Calculated properties

We ran AM05 on Ba₄O₃ (P4̄3m) and found that its volume is 30.4 Å3/atom.

We ran DFT-LDA on CaGe₂Br₆ (R3̄m) and found that its volume is 27.9 Å3/atom.

We ran HSE06+D3(BJ) on Na₂PtI₆ (R3̄) and found that its volume is 32.6 Å3/atom.

We ran BEEF-vdW on Y₂Pt₂Ag (Immm) (remark: doubtful: it relaxed to a cell whose proportions differ from the given one's by over 8%) and found that its volume is 22.0 Å3/atom.

We ran DFT-LDA on KNa₄F₅ (R3̄m) and found that its volume is 12.3 Å3/atom.

When Nb₃V₃Al₂ (I4mm) is calculated with HSE, the volume is 15.6 Å3/atom.

When Rb3In2I5 (C2/m) is calculated with GGA-PBEsol, the volume is 44.8 Å3/atom.

Experiment gives GaAs (F-43m) a volume of 22.59 Å³/atom (diffraction). When SC16 GaAs (Pa-3) is calculated with PBEsol+D3(BJ), the volume is 20.0 Å3/atom.

We ran GGA-PBEsol on Ba₃Zn₂Sb₄ (C2/m) and found that its volume is 32.2 Å3/atom.

We ran optB88-vdW on BaPdZn₂ (R3̄m) (+1.2% biaxial strain in the (0001) plane) and found that its volume is 24.6 Å3/atom.

When wurtzite MgSe (+1% biaxial strain in the (0001) plane) is calculated with PET-MAD-S 1.6 (machine-learned potential), the volume is 26.7 Å3/atom.

When Fr₂AsOClF₄ (I4mm) is calculated with r²SCAN, the volume is 24.1 Å3/atom.

When PtAl₃ (P3̄m1) is calculated with revTPSS, the volume is 15.5 Å3/atom.

We ran HISS on AgCu₅ (P4/mmm) and found that its volume is 13.0 Å3/atom.

We ran r²SCAN on Al₃Ni₂ (Cmmm) and found that its volume is 13.5 Å3/atom.

When SnGeO₄ (I4̄m2) (-2.4% biaxial strain in the (001) plane) is calculated with MACE-MPA-0+D3(BJ) (machine-learned potential), the volume is 12.2 Å3/atom.